According to MS1, Fe3Si4 (010) [No. 12] (thickness t = 9.0 Å) has a magnetic moment of 0.77 μB per atom.
According to r2SCAN meta-GGA, Bi_Sr^{×} (3-fold site) in Sr8PtBi5 [No. 82] (cell size N_atoms = 28) has a DOS near E_F (about ±0.4 eV) of 0.454 states/eV per atom.
At the r2SCAN+D4 level, CdHg4SSe4 (010) [No. 44] (thickness t = 8.6 Å) shows a surface energy γ of 0.29 J m⁻².
According to vdW-DF2, TaNbW6 [No. 44] has a DOS near E_F (about ±0.2 eV) of 0.368 states/eV per atom.
According to DFT (PBEsol), S_O (site 1 of 3) in Ga2Al3O8 [No. 12] (1 out of 16) has a DOS near E_F (about ±0.4 eV) of 0.348 states/eV per atom.
At the BEEF-vdW level, Ti5GeSb2 (101) [No. 140] (thickness t = 4.6 Å) shows a calculated energy band gap of 0.00 eV.
At the r2SCAN meta-GGA level, Li_Au in Au2AgIn2Sn [No. 115] (1 out of 8) shows a DOS near E_F (about ±0.4 eV) of 0.343 states/eV per atom.
According to SevenNet-l3i5 (machine-learned potential), Sr3Ga2O6 [No. 139] has an elastic tensor component C44 of 53.25 GPa and a Poisson's ratio (Voigt–Reuss–Hill average) of 0.300.
According to r2SCAN meta-GGA, V_Cu^{×} in Li2Cu2TeO6 [No. 12] (cell size N_atoms = 33) has a mean outward relaxation of the nearest neighbours around the defect of 0.187 Å and a maximum host-atom displacement of 0.269 Å.
According to SevenNet-0 (machine-learned potential), Si15Cl [No. 166] (closely spaced dopants) (remark: doubtful) has a pair interaction energy (negative = attractive) of -1.329 eV.
At the r2SCAN meta-GGA level, MgSn2 (001) [No. 12] (thickness t = 8.6 Å) shows a ⟨d_NN⟩ of 3.068 Å, a vertical distance between the film's topmost and bottommost nuclei of 6.711 Å and a minimum interatomic distance of 3.029 Å.
According to HSE06 hybrid DFT, P_In^{×} (site 1 of 4) in InGaP2 [No. 160] (cell size N_atoms = 48) has a calculated ε(lowest unoccupied) − ε(highest occupied) of 0.442 eV, a cell spin magnetic moment of 0.000 μ_B and a largest single-site spin moment (m_max) of 0.000 μ_B.
According to HSE06 hybrid DFT, Mg3BN3 [P63/m] has a cell parameter a of 6.020 Å, a unit cell dimension c of 4.470 Å, a crystallographic density D_x of 2.977 g/cm^3, a ⟨d_NN⟩ of 1.733 Å and a minimum interatomic distance of 1.496 Å. Experimentally, Mg3BN3 (hexagonal, Mg3BN3(I), low-pressure phase, P63/mmc) has a density of 2.39 g/cm³.
At the r2SCAN meta-GGA level, the (110) surface of ZrInSn2 [P4/mmm] (10.9 Å film) shows an electron work function of 4.10 eV.
According to HSE06 hybrid DFT, Ca5N2Se2 [C2/m] has a calculated energy band gap of 2.08 eV.
At the HSE06 hybrid DFT level, Zr4TiN5 [No. 166] shows a DOS near E_F (about ±0.4 eV) of 0.290 states/eV per atom.
At the WC level, CoPt3 (100) [No. 139] (thickness t = 7.6 Å) shows an electron work function of 5.21 eV.
At the PET-OMat-S (machine-learned potential) level, Ta2W4Mo [No. 8] shows a cell volume per atom of 16.6 Å^3/atom.
At the r2SCAN+D3(BJ) level, a neutral Sc interstitial in Sc4GeSe3 [I4/mmm] (32-atom cell, from the pure elements) shows an E_f of 4.69 eV.
At the r2SCAN+D3(BJ)-ATM level, P_S in Mg4STe3 [No. 25] (1 out of 4) shows a cell spin magnetic moment of 1 μ_B and a largest single-site spin moment (m_max) of 0.482 μ_B.
According to DFT (PBEsol), Tb2O2Te (terbium oxide telluride) [No. 139] has a cell parameter a of 3.891 Å, a unit cell dimension c of 12.34 Å, a crystallographic density D_x of 8.489 g/cm^3, a ⟨d_NN⟩ of 2.467 Å and a minimum interatomic distance of 2.236 Å. In experiments on it, a = 3.937, c = 12.451 Å (powder X-ray diffraction).
At the HSE03 level, a thin (10-10)-oriented layer of Ag5Al (approximately 9 Å in thickness, {11-20}-oriented in the parent hexagonal frame, gold in place of the outermost silver) shows a DOS near E_F (about ±0.2 eV) of 0.242 states/eV per atom.
According to HSE06 hybrid DFT, Sn_Si in bridgmanite (magnesium metasilicate) (Sn doping level: 25%) has a cell parameter a of 5.047 Å, a lattice constant b of 7.158 Å, a unit cell dimension c of 4.879 Å, an average distance from the dopant site to its 6 nearest neighbors of 2.019 Å and a volumetric strain based on volume per atom of 8.977 %.
According to MACE-MPA-0 (machine-learned potential), Mg2OsRuO8 [P2] has an isotropic shear modulus μ (Hill approximation) of 51.80 GPa, a Young's modulus E in the Hill approximation of 134.8 GPa, a highest Γ-point phonon frequency of the simulation cell of 747.7 1/cm, a ΔH_mix relative to MgRuO4 (P2/c) and MgOsO4 (P2/c) of -13.85 meV/atom, a Poisson's ratio (Voigt–Reuss–Hill average) of 0.301 and a polycrystalline P-wave velocity of 5.609 km s⁻¹.
According to r2SCAN meta-GGA, H_i^{×} in ζ-vanadia (42-atom supercell, O-rich conditions) has an E_f of -0.76 eV.
According to v2-sregTM, InSn2Sb3 [No. 139] (remark: doubtful) has a DOS near E_F (about ±0.4 eV) of 0.478 states/eV per atom.
According to HSE06 hybrid DFT, Ga_Zn in La13Zn2 [No. 2] (1 out of 4) (remark: doubtful: it includes the strain energy of another functional's geometry) has a substitution energy E_sub of -0.59 eV.
At the HSE06 hybrid DFT level, HgGa2Se2 (010) [No. 12] (thickness t = 7.5 Å) shows a calculated energy band gap of 1.01 eV.
According to r2SCAN meta-GGA, Sn_Cr (site 1 of 2) in TiCrN2 [No. 164] (1 out of 12) (remark: not the ground state) has a cell parameter a of 2.996 Å, a unit cell dimension c of 14.54 Å, an average distance from the dopant site to its 6 nearest neighbors of 2.147 Å and a volumetric strain based on volume per atom of 1.584 %.
At the DFT (PBEsol) level, Ni substituting for Ge in alpha-quartz GeO2 [P3121] (16.7% Ni) shows a cell spin magnetic moment of 4 μ_B and a largest single-site spin moment (m_max) of 1.967 μ_B.
At the rVV10+SOC level, GdSI [No. 59] shows a largest single-site spin moment (m_max) of 6.716 μ_B and a maximum magnitude of the site-projected orbital moment of 0.047 μ_B.
According to DFT (PBEsol), Zn substituting for Bi (site 3 of 4) in Bi4Ta2O11 [P-1] (1 in 8) has a substitution energy E_sub of 1.48 eV.